Computed values

1. yttrium iron garnet (Fe5Y3O12): r2SCAN elastic tensor component C33 267 GPa, elastic tensor component C44 74.5 GPa, elastic tensor component C66 74.5 GPa; vs measured: C44 76.6 GPa (garnet, 298 K)
2. 3R-CrCuO2: AM05 elastic tensor component C33 498 GPa, elastic tensor component C44 33.6 GPa, elastic tensor component C66 52.1 GPa; vs measured: C33 470 GPa (experimental value quoted from Aktas et al.)